Compound  Space group  observed  Method  Bulk modulus B [GPa]
B31 NiSi  -  bulk modulus = 165 GPa (powder, 300 K, synchrotron X-ray diffraction in a diamond anvil cell)  revPBE  160
scheelite-type BaWO4  I4_1/a, No. 88  bulk modulus = 57 GPa  BEEF-vdW  51